compound & space group & system & functional & result & expt. \\
\hline
Sn3C5 & P-43m, no. 215 & - & PET-OMAD-S (machine-learned potential) & enthalpy of formation 1.06 eV atom⁻¹ & - \\
MgScYO4 & Aem2 & at 3 GPa & GGA-PBE & theoretical band gap 3.66 eV & - \\
AlZnScO4 & R3m, no. 160 & -2% (0001) biaxial strain & PW91 & total energy per atom referenced to zero strain 8.763 meV per atom; mean in-plane stress (negative in compression) -6.456 GPa & - \\
CdS & Cmc21 & - & GGA-PBE & atomic volume 26.2 Å³ per atom & CdS (F-43m): volume = 24.81 Å³/atom (diffraction) \\
Nb3Sn (triniobium tin) & Pm-3m, no. 221 & - & GGA-PBEsol & density of states N(E) averaged over approximately E_F ± 0.2 eV 0.998 states/eV per atom & - \\
CsCl-type cesium iodide & - & - & r²SCAN & directional harmonic mean hole mass ⟨1/m_h*⟩⁻¹ 1.009 m₀; Hill-averaged shear modulus G_H 7.49 GPa; polycrystalline Young's modulus (Hill) 18.67 GPa; second-order elastic constant C11 24.27 GPa; second-order elastic constant C12 6.24 GPa & shear modulus = 7.28 GPa (CsCl type, 295 K, Hill average of measured single-crystal constants, ultrasonic pulse), Young's modulus = 18 GPa (cubic, 293 K, polycrystal average from single-crystal data), C11 = 24.6 GPa (CsCl structure, 298 K, adiabatic), C12 = 6.61 GPa (CsCl type, single crystal, 298 K) \\
Y3Sc4N7 & Cm, no. 8 & - & GGA-PBEsol & average nearest-neighbor distance at the 6-coordinate Y site 2.358 angstrom & - \\
BeSnS2 & Cm, no. 8 & - & PBE+D3(BJ) & atomic volume 19.7 Å³ per atom & - \\